Simulation summary

Q: What does LDA give for K2NCl (P-6m2)?
A: The density of states within about 0.2 eV of the Fermi energy is 0.674 states/eV per atom.

Q: What does AM05 give for Zn$_3$Au (No. 221)?
A: The average Fermi velocity is 12.46 10⁵ m/s.

Q: What does PBE give for TiZrO$_4$ (No. 119) (+2% biaxial strain in the (001) plane)?
A: The mean atomic volume is 13.4 A^3/atom.

Q: What does PBE give for TiZrN$_2$ (No. 187)?
A: The ρ is 6.213 g/cm³, the average nearest-neighbor distance is 2.219 angstrom, the unit-cell edge length a is 3.028 angstrom, the c-axis length is 5.624 angstrom and the average distance from the Ti site to its 6 nearest neighbors is 2.194 angstrom.

Task: estimate the MACE-MPA-0 (machine-learned potential) result for RuVSi (No. 216).
Answer: shear modulus (VRH average) 56.82 GPa, modulus of elasticity (Hill average) 154.6 GPa, C$_{11}$ 255.6 GPa, C$_{12}$ 148.6 GPa, C$_{44}$ 59.15 GPa and Poisson's ratio (Hill) 0.360

Experimentally, unstrained YNbO4 (C2/c) has a band gap of 4.4 eV (transmittance).
Task: estimate the vdW-DF-cx result for YNbO4 (P21) (-2% biaxial strain in the (001) plane).
Answer: computed direct gap E$_g$,dir 2.974 eV

Q: What does PBEsol give for Ni$_2$Co$_2$Zr$_3$Sr$_3$ (No. 8) (+1% biaxial strain in the (100) plane)?
A: The unit-cell edge length a is 14.25 angstrom, the cell length b is 3.638 angstrom, the c-axis length is 10.02 angstrom, the ρ is 5.538 g/cm³, the average nearest-neighbor distance is 2.580 angstrom and the shortest Sr nearest-neighbour distance is 2.931 angstrom.

In experiments on Co (Fm-3m), the saturation moment per atom is 1.7 μB (close-packed cubic).
Q: What does r2SCAN+rVV10 give for fcc Co?
A: The magnetization M is 1.80 μB/atom.